Computed values

- As4SeO (#7), under 3 GPa: DFT (LDA) V/N 17.9 Å^3/atom
- CaNa2OF2 (#123), under uniaxial strain of +1% in the [001] direction, other dimensions fixed: PET-MAD-S 1.6+D3(BJ) (machine-learned potential) strain energy 0.842 meV atom⁻¹, σ_uniaxial (tensile > 0) 1.659 GPa
- ordered YSc0.5In0.5N2 (#8): PET-OMAD-S+D3(BJ) (machine-learned potential) ΔHf -1.51 eV atom⁻¹
- NbWTe4 (P-6m2): optB88-vdW (remark: doubtful: it includes the strain energy of another functional's geometry) ΔHf -0.22 eV atom⁻¹
- Al4Ni2TaTi (#25), [001], [010] shear strain component = +1.5%: EAM (force field) (remark: doubtful: it relaxed to a cell whose proportions differ from the given one's by over 8%) strain energy 0.089 meV atom⁻¹, shear stress σs 0.116 GPa
- Cr3Si (#223): DFT-PBE near-Fermi-level density of states (DOS, window half-width ≈ 0.2 eV) 0.685 states/eV per atom
- Ti2Al3N3O4 (#119): DFT (LDA) V/N 10.4 Å^3/atom
- ordered Hg0.5Zn0.5S (#156): mBJ electron effective mass 0.20 m_0
- NaCo3F7 (C2/c): DFT-r2SCAN maximum local spin moment 2.780 μB
- InGaSb2 (P3m1): DFT (LDA) bulk modulus 50 GPa
- GeSc2SeTe3 (#44), under uniaxial strain of +3% in the [001] direction, other dimensions fixed: PET-OMAD-S (machine-learned potential) strain energy 5.704 meV atom⁻¹, σ_uniaxial (tensile > 0) 1.984 GPa
- PdMn (Pm-3m), on the lattice of NiMn: WC net magnetic moment μ 2.02 Bohr magnetons per atom
- Pd2Pt2Fe3Mn (#47), [100] axis strained uniaxially by +2.4%: DFT-PBEsol lattice constant a 3.739 Å, lattice parameter b 3.837 Å, c lattice constant 7.539 Å, ρ 12.68 g/cm^3, average nearest-neighbor distance 2.621 Å, shortest bond length from Mn to its first coordination sphere 2.593 Å
- SnTeO5 (Pnma): MACE-MPA-0 (machine-learned potential) V/N 19.0 Å^3/atom
- VTi2S2Se4 (C2/m), on the lattice of VSn2S2Se4: DFT-PBEsol net magnetic moment μ 0.15 Bohr magnetons per atom
- ordered W0.75Mo0.25S0.5Se1.5 (#156), (0001)-plane biaxial strain: +0.8%: DFT (LDA) electron effective mass 0.71 m_0
- ordered Zr1.5Ti1.5CN2 (#8), [010] axis strained uniaxially by +3%: DFT-PBEsol V/N 11.0 Å^3/atom
- B2 CdTm: DFT-r2SCAN V/N 25.9 Å^3/atom; vs experiment: volume 24.21 Å³/atom (diffraction)
- ordered Hf0.75Ti0.25Se2 (#115): DFT-PBE ρ 7.196 g/cm^3, average nearest-neighbor distance 2.654 Å, lattice constant a 4.580 Å, c lattice constant 13.37 Å, mean bond length between the Se site and its 2 nearest neighbours 2.654 Å
- MgCl2 (#136): DFT-PBEsol hole effective mass mh* harmonically averaged over directions 1.450 m_0
- AgCoMo6 (#200), (001)-plane biaxial strain: +0.8%: EAM (force field) strain energy 2.914 meV atom⁻¹, mean in-plane stress σ∥ (positive = tensile) 3.623 GPa
- ScInSi2O7 (#5): DFT-PBE electron effective mass 0.53 m_0
- Zr2LaKO6 (#121), under 4.5 GPa: MACE-MPA-0 (machine-learned potential) V/N 13.9 Å^3/atom
- ordered Ga0.8Al0.2P0.4As0.6 (#160), (0001)-plane biaxial strain: -0.5%: GFN1-xTB (tight binding) strain energy 0.470 meV atom⁻¹, mean in-plane stress σ∥ (positive = tensile) -0.679 GPa
- BaCa3O4 (C2/m), -1.5% biaxial strain in the (010) plane: HSE06@PBE calculated Eg^dir 4.772 eV
- YLuO3 (P63/mmc), -3.6% uniaxial strain along [0001]: PBE0@PBE calculated bandgap energy 5.70 eV
- BiAl2As (#115): DFT-r2SCAN hole effective mass mh* harmonically averaged over directions 0.129 m_0
- In4TeSeS2, sheet: DFT-r2SCAN calculated Eg^dir 1.776 eV
- Hg2Cd5SeTe6 (#44): DFT-r2SCAN lattice constant a 4.603 Å, lattice parameter b 32.20 Å, c lattice constant 6.486 Å, ρ 6.246 g/cm^3, average nearest-neighbor distance 2.787 Å, shortest bond length from Te to its first coordination sphere 2.826 Å
- ordered SnS0.75Se1.25 (#8): PBE+D3(BJ) ΔHf -0.42 eV atom⁻¹
- ReMgSr2S6 (#225): DFT-PBE ρ 4.298 g/cm^3, average nearest-neighbor distance 2.574 Å, lattice constant a 9.631 Å, mean bond length between the S site and its 2 nearest neighbours 2.408 Å
- PtNbS4 (#164): r2SCAN+rVV10 (remark: doubtful: it includes the strain energy of another functional's geometry) ΔHf -0.85 eV atom⁻¹